{"compound": "LiCuInAlTe₃S", "space_group": "P1, triclinic", "method": "DFT (PBEsol)", "direction-averaged hole mass mh (harmonic mean) [mₑ]": 0.334, "VRH shear modulus G [GPa]": 18.02, "E_VRH [GPa]": 47.52, "highest Γ-point phonon frequency of the simulation cell [cm^-1]": 402.7, "ΔH_mix relative to LiCuInAlTe₄ (I4̄) and LiCuInAlS₄ (I4̄) [meV per atom]": 16.55, "ν_VRH": 0.318}
{"compound": "LiZrAsO₅", "space_group": "C2/c, monoclinic", "method": "HSE06 hybrid DFT", "remark": "without LO-TO splitting", "top zone-centre optical mode [cm^-1]": 946}
{"compound": "Mo₂PtCu", "space_group": "Pmm2, orthorhombic", "method": "EAM (force field)", "lowest ω_opt(Γ) (< 0 if imaginary) [cm^-1]": 55.20}
{"compound": "LaSI", "space_group": "R3̄m, rhombohedral", "method": "r2SCAN+D3(BJ)", "lowest ω_opt(Γ) (< 0 if imaginary) [cm^-1]": 46.92, "Tr(κL)/3 at room temperature [W/(m K)]": 2.443, "lattice thermal conductivity perpendicular to the c axis at room temperature [W/(m K)]": 3.328, "c-axis κ_lat at room temperature [W/(m K)]": 0.675, "isotopically pure lattice thermal conductivity κ_pure at room temperature, averaged over x, y and z [W/(m K)]": 2.447}
{"compound": "BaAuAgSn₂", "space_group": "F222, orthorhombic", "method": "r2SCAN meta-GGA", "near-Fermi-level density of states (DOS, window half-width ≈ 0.4 eV) [states/eV per atom]": 0.379, "highest Γ-point phonon frequency of the simulation cell [cm^-1]": 156.6}
{"compound": "ordered Hf₀.₅Zr₀.₅RuBi", "space_group": "P4̄m2, tetragonal", "system": "in the unit cell of HfZrRu₂Sb₂", "method": "WC", "near-Fermi-level density of states (DOS, window half-width ≈ 0.2 eV) [states/eV per atom]": 1.247}
{"compound": "BaMg₂SeS₂", "space_group": "Immm, orthorhombic", "system": "uniaxially strained by +1.5% along [001]", "method": "PET-OMat-S+D3(BJ) (machine-learned potential)", "E_strained − E_unstrained [meV per atom]": 1.454, "uniaxial normal stress (compression negative) [GPa]": 1.275}
{"compound": "Zn5SeS3Te", "space_group": "Cm", "method": "r2SCAN meta-GGA", "longitudinal wave velocity of the polycrystalline aggregate [km/s]": 4.809, "shear sound speed (polycrystalline) [km/s]": 2.586, "elastic Debye temperature θD [K]": 307.7}
{"compound": "Cu₂CdCl₄", "space_group": "P4̄2m, tetragonal", "method": "DFT (PBEsol)", "K0 [GPa]": 24}
{"compound": "Ti3Ru4Cu", "space_group": "R-3m", "method": "DFT (PBEsol)", "electron-phonon resistivity at 300 K [μΩ·cm]": 32}
{"compound": "Sn2Te5", "space_group": "C2/m", "method": "WC", "remark": "doubtful", "me* [mₑ]": 0.15}
{"compound": "CaSnSSe", "space_group": "Pmm2, orthorhombic", "system": "in the unit cell of SrSnSSe", "method": "DFT (PBEsol)", "computed band gap Eg [eV]": 0.3}
{"compound": "BaMgPH", "space_group": "P6₃mc, hexagonal", "system": "-2% (0001) biaxial strain", "method": "HSE06 hybrid DFT", "computed band gap Eg [eV]": 1.8}
{"compound": "MgHf₂Sn", "space_group": "P4/mmm, tetragonal", "method": "optB86b-vdW", "E_f [eV atom⁻¹]": -0.2}
{"compound": "LiLa2FeO6", "space_group": "R-3", "method": "r2SCAN meta-GGA", "remark": "not the ground state", "net magnetic moment μ [μB per atom]": 0.3}
{"compound": "PdGa₂F₆", "space_group": "Fm3̄m, cubic", "method": "r2SCAN meta-GGA", "me* [mₑ]": 1.53}
{"compound": "In4SOTe4", "space_group": "Imm2", "method": "HSE06 hybrid DFT", "E_f [eV atom⁻¹]": -0.5}
{"compound": "CdO", "space_group": "Pm3̄n, cubic", "method": "r2SCAN meta-GGA", "lattice constant a [Å]": 6.216, "volumetric mass density [g cm⁻³]": 5.327, "average nearest-neighbour interatomic distance [Å]": 2.198, "lab value": "CdO (Fm-3m): density = 8.15 g/cm³ (293 K, crystalline)"}
{"compound": "Ba2LaRuO6", "space_group": "R-3", "method": "PBEsol+SOC", "remark": "not the ground state", "largest single-site spin moment (m_max) [Bohr magnetons]": 1.925, "largest absolute orbital contribution to an atom's magnetic moment [Bohr magnetons]": 0.032, "lab value": "Ba2LaRuO6 (P-1): ordered moment = 1.96 μB (powder, for Ru, neutron diffraction)"}
{"compound": "Mo₂MnVPt₄", "space_group": "Cmmm, orthorhombic", "method": "AM05", "near-Fermi-level density of states (DOS, window half-width ≈ 0.2 eV) [states/eV per atom]": 0.855, "spin polarization around the Fermi energy [%]": 7.14, "largest single-site spin moment (m_max) [Bohr magnetons]": 2.977}
{"compound": "TeS", "space_group": "P6₃mc, hexagonal", "method": "SCAN+rVV10", "near-Fermi-level density of states (DOS, window half-width ≈ 0.2 eV) [states/eV per atom]": 0.358, "average Fermi velocity [10⁵ m/s]": 2.736, "energy relative to the P1 phase [meV per atom]": 442.9}
{"compound": "AgCu₂I₄", "space_group": "P4̄2m, tetragonal", "system": "+2.4% (001) biaxial strain", "method": "GFN1-xTB (tight binding)", "remark": "doubtful: the average over energy may be far from the value at the Fermi level itself, and can even change the other way", "near-Fermi-level density of states (DOS, window half-width ≈ 0.2 eV) [states/eV per atom]": 1.263}
{"compound": "Na2TaBiO6", "space_group": "R3", "system": "+1.6% biaxial strain in the (10-10) plane, other dimensions held", "method": "v2-sregTM", "computed Eg^dir [eV]": 1.643}
{"compound": "Sr₂CdSb₂", "space_group": "Cmc2₁, orthorhombic", "system": "uniaxially strained by +1% along [001]", "method": "PET-MAD-S 1.6 (machine-learned potential)", "lowest ω_opt(Γ) (< 0 if imaginary) [cm^-1]": 50.29}
{"compound": "Bi₂O₂Se", "space_group": "I4/mmm, tetragonal", "method": "GLLB-SC", "computed Eg^dir [eV]": 2.447}
{"compound": "TiRhNi₂", "space_group": "I4/mmm, tetragonal", "system": "at 4.5 GPa", "method": "r2SCAN+SOC", "near-Fermi-level density of states (DOS, window half-width ≈ 0.2 eV) [states/eV per atom]": 0.664, "largest single-site spin moment (m_max) [Bohr magnetons]": 0.483, "largest absolute orbital contribution to an atom's magnetic moment [Bohr magnetons]": 0.036}
{"compound": "CuPt-ordered In₀.₅Al₀.₅P", "system": "at 3 GPa", "method": "r2SCAN meta-GGA", "mean atomic volume [Å^3/atom]": 22}
{"compound": "A15 Mo3Si", "space_group": "Pm-3n", "system": "on the lattice of Ti3Si", "method": "r2SCAN meta-GGA", "computed band gap Eg [eV]": 0.0, "lab value": "unstrained Mo3Si (Pm-3n): band gap = 0 eV (a metal, no gap)"}
{"compound": "CaHfN₂", "space_group": "I4₁/amd, tetragonal", "method": "DFT (PBEsol)", "remark": "doubtful: the cell is unstable against strain in DFT", "second-order elastic constant C11 [GPa]": 389.8, "second-order elastic constant C12 [GPa]": 91.39, "second-order elastic constant C13 [GPa]": 85.45, "second-order elastic constant C33 [GPa]": 348.3, "second-order elastic constant C44 [GPa]": -44.61}
{"compound": "AgCu2Al3", "space_group": "P-3m1", "method": "HSE03+SOC", "near-Fermi-level density of states (DOS, window half-width ≈ 0.2 eV) [states/eV per atom]": 0.310}
{"compound": "CdCN₂", "space_group": "C2/m, monoclinic", "method": "rVV10", "volumetric mass density [g cm⁻³]": 4.646, "average nearest-neighbour interatomic distance [Å]": 1.528, "lattice constant a [Å]": 6.209, "b [Å]": 3.585, "c lattice constant [Å]": 5.317, "interaxial angle β in the conventional cell [deg]": 113.0}
{"compound": "Ba3Sc4O9", "space_group": "R-3", "method": "GAM", "E_f [eV atom⁻¹]": -2.8}